Calculated properties

Within r2SCAN with HSE06 band edges, the N_{O} defect in K2Zn(H2P2O7)2·2H2O (P-1, no. 2) (site 2i at 0.24 0.49 0.83) is found to have a ZPL of the conduction-band-to-defect transition (initial charge state 0) of 4.53 eV, a reorganisation energy λ for electron capture by a centre of charge 0 of 1.74 eV, a mean phonon energy of the q → q − 1 electron-capture transition with q = 0 of 150 meV, a classical CC-diagram barrier to nonradiative electron trapping by a defect of charge 0 of 1.12 eV, a PL peak position for radiative electron capture by the 0 charge state of 2.79 eV and an emission linewidth at 300 K for electron capture by the 0 charge state of 1.21 eV.

Within r2SCAN+rVV10, Si at infinite dilution in HfTe3 (P21/m, no. 11) (remark: it replaces Hf) is found to have a solution energy at the solubility limit of 1.41 eV and a volume change ΔV of 8.2 Å³ per solute atom.

Within r2SCAN, CoP (Pnma) is found to have an atomic volume of 11.3 Å^3/atom. Measurements on it find a volume of 11.66 Å³/atom (diffraction).

Ni3Ge(112) surface (I4/mmm, no. 139) (top layer Ni3Ge, then Ni3Ge) was studied in r2SCAN, where its outward displacement of the outermost Ni atoms relative to the slab centre equals -0.04 Å and its outward displacement of the outermost Ge atoms relative to the slab centre equals 0.04 Å.

The Cu_{i} defect in tetragonal KHF2 (in the growth that favours it most) was studied in r2SCAN with HSE06 band edges, where its E_f(q = +3, E_F = E_VBM) equals -5.69 eV, its E_f(q = +2, E_F = E_VBM) equals -5.81 eV, its E_f(q = +1, E_F = E_VBM) equals -2.33 eV, its E_f(q = 0, E_F = E_VBM) equals 4.94 eV and its E_f(q = -1, E_F = E_VBM) equals 12.29 eV.

Sr3BiN(110) surface (Pm-3m, no. 221) (top layer half a plane of Sr, then SrBiN, from the bulk band edges) was studied in r2SCAN+rVV10 (remark: The ionisation energy lies outside the usual range, so it may be wrong), where its valence band maximum below the vacuum level equals 1.69 eV.

Within r2SCAN, the V_{Ir}^{×} defect in CrIr3 (Pm-3m, no. 221) (Ir-rich) is found to have a defect formation energy (no ionic relaxation) of 2.84 eV and a change in total magnetization of 0.9 μ_B.

Within r2SCAN with HSE06 band edges, the Nb_{W} defect in cubic HfW2O8 (site 4a at 0.85 0.85 0.85) (remark: further charges may be stable) is found to have an emission linewidth at 300 K for electron capture by the 0 charge state of 0.75 eV.

Within r2SCAN, La3InO3 (C2/m, no. 12) is found to have a formation energy per atom of -2.81 eV/atom.

Within r2SCAN with HSE06 band edges, the H_{i} defect in 2-MnP4 is found to have an emission linewidth at 300 K for hole capture by the 0 charge state of 0.37 eV.

Within HSE06, the V_{S} defect in La5O2NS4 (C2/m, no. 12) (site 4i at 0.34 0 0.76) (remark: further charges may be stable) is found to have an E(+/2+) - E_VBM of 1.45 eV and an E_CBM - E(+/2+) of 0.82 eV.

orthorhombic TiNiSi(100) surface (top layer Ni, then Si) was studied in r2SCAN, where its workfunction equals 4.89 eV.